Calculated properties

At the DSH level, F at the O position (site 1 of 5) in CoC₁₄N₂H₁₈O₅ [Pm] (1/5 substitution) (remark: doubtful) shows a calculated widest band gap in the vicinity of the Fermi level of 3.323 eV.
According to DFT-LDA, a neutral S vacancy (site 3 of 7) in MgZn7S7Te [P1] (32-atom cell) has a calculated widest band gap in the vicinity of the Fermi level of 1.010 eV and a calculated HOMO-LUMO gap of 1.010 eV.
At the HSE06 hybrid DFT level, a neutral Al self-interstitial in Ba₃AlN₃ [P6₃/m] (supercell of 42 atoms) (remark: doubtful) shows a calculated widest band gap in the vicinity of the Fermi level of 0.475 eV.
At the DFT (PBEsol) level, Mn substituting for Li in LiNbO2 [P63/mmc] (12.5% Mn) shows a calculated widest band gap in the vicinity of the Fermi level of 1.431 eV and a calculated HOMO-LUMO gap of 0.000 eV.
At the HSE06 hybrid DFT level, Ge at the Ga position (site 2 of 6) in a sheet of Ga₆Te₅Se (1/18 substitution) shows a calculated widest band gap in the vicinity of the Fermi level of 1.111 eV and a calculated HOMO-LUMO gap of 0.000 eV.
At the HISS level, In at the Sn position in CdGa₂SnO₆ [C2/c] (1/4 substitution) shows a calculated widest band gap in the vicinity of the Fermi level of 3.113 eV, a calculated HOMO-LUMO gap of 0.227 eV, a net spin magnetisation per cell of 1 Bohr magnetons and a maximum atom-resolved spin moment of 0.359 Bohr magnetons.
At the r2SCAN+rVV10 level, In at the Cd position in CsMg₂Cd₂As₃ [Pmmm] (1/8 substitution) shows a calculated widest band gap in the vicinity of the Fermi level of 0.569 eV and a calculated HOMO-LUMO gap of 0.000 eV.
At the HSE06 hybrid DFT level, Al at the Cu position in stannite-type Cu₂ZnSnSe₄ (1/8 substitution) shows a calculated widest band gap in the vicinity of the Fermi level of 0.450 eV and a calculated HOMO-LUMO gap of 0.000 eV. Experiment gives undoped Cu2ZnSnSe4 (tetragonal (kesterite or stannite), I-4) a band gap of 0.95 eV (300 K, spectroscopic ellipsometry).
At the HSE06 hybrid DFT level, Si substituting for As in InGa2AsSb2 [Imm2] (20% Si) (remark: doubtful: differences from other cells or methods may come from unequal k-meshes, smearings or other settings) shows a calculated widest band gap in the vicinity of the Fermi level of 0.627 eV.
According to DFT-LDA, P at the Ge position in scheelite ZrGeO₄ (1/10 substitution) has a calculated widest band gap in the vicinity of the Fermi level of 2.942 eV and a calculated HOMO-LUMO gap of 0.055 eV.
At the HSE06 hybrid DFT level, a neutral Br vacancy (4-fold site) in Na2HgBr4 [Cmmm] (28-atom cell) shows a calculated widest band gap in the vicinity of the Fermi level of 2.561 eV and a calculated HOMO-LUMO gap of 0.000 eV.
According to HSE06 hybrid DFT, P at the Te position (site 1 of 3) in Ag₈SeTe₃ [P1] (1/6 substitution) has a calculated widest band gap in the vicinity of the Fermi level of 0.502 eV and a calculated HOMO-LUMO gap of 0.000 eV.
At the AM05 level, HgZnS₂ [Pmc2₁] shows a calculated widest band gap in the vicinity of the Fermi level of 0.497 eV and a calculated HOMO-LUMO gap of 0.497 eV.
According to OFR2, Hf at the Sc position in ScSi₂TaO₈ [I4̄] (1/4 substitution) has a calculated widest band gap in the vicinity of the Fermi level of 3.417 eV and a calculated HOMO-LUMO gap of 0.000 eV.
At the r2SCANh level, HgZn₂SeTe₂ [Pm] shows a calculated widest band gap in the vicinity of the Fermi level of 1.039 eV and a calculated HOMO-LUMO gap of 1.039 eV.
At the LAK level, a neutral Mg vacancy defect in SrCaMgPSb [Cmc2₁] (supercell of 30 atoms) shows a calculated widest band gap in the vicinity of the Fermi level of 1.421 eV and a calculated HOMO-LUMO gap of 0.000 eV.
According to HSE06 hybrid DFT, Mn substituting for V in TiVCl6 [C2/m] (1 in 4) has a calculated widest band gap in the vicinity of the Fermi level of 1.265 eV, a calculated HOMO-LUMO gap of 1.265 eV, a net spin magnetisation per cell of 2 Bohr magnetons and a maximum atom-resolved spin moment of 4.543 Bohr magnetons.
At the PBE0-1/3 level, a neutral La vacancy defect in LaF₂I [R3̄m] (supercell of 32 atoms) shows a calculated widest band gap in the vicinity of the Fermi level of 3.004 eV, a calculated HOMO-LUMO gap of 0.000 eV, a net spin magnetisation per cell of 1 Bohr magnetons and a maximum atom-resolved spin moment of 0.247 Bohr magnetons.
At the HSE06+D3(BJ) level, In₅Ga₃Se₈ [P3m1] shows a calculated widest band gap in the vicinity of the Fermi level of 1.214 eV and a calculated HOMO-LUMO gap of 1.214 eV.
At the HISS level, MgCd₅S₆ [R3] shows a calculated widest band gap in the vicinity of the Fermi level of 3.045 eV and a calculated HOMO-LUMO gap of 3.045 eV.
At the HSE06 hybrid DFT level, Se at the S position in AgCuHgSiS₄ [I4̄] (1/16 substitution) shows a calculated widest band gap in the vicinity of the Fermi level of 1.377 eV and a calculated HOMO-LUMO gap of 1.377 eV.
According to HISS+SOC, As at the Sb position (site 3 of 4) in HgGa₄Sb₄Te [R3m] (1/16 substitution) has a calculated widest band gap in the vicinity of the Fermi level of 0.374 eV and a calculated HOMO-LUMO gap of 0.374 eV.
At the r2SCAN+rVV10 level, Zn substituting for In in LiInSi2O6 [C2/c] (1 in 4) shows a calculated widest band gap in the vicinity of the Fermi level of 4.529 eV and a calculated HOMO-LUMO gap of 0.068 eV.
According to optB88-vdW, a neutral Te vacancy defect (next to 2 Cd and 2 Zn) in CdZn₂Te₃ [C222₁] (supercell of 24 atoms) has a calculated widest band gap in the vicinity of the Fermi level of 1.265 eV and a calculated HOMO-LUMO gap of 1.265 eV.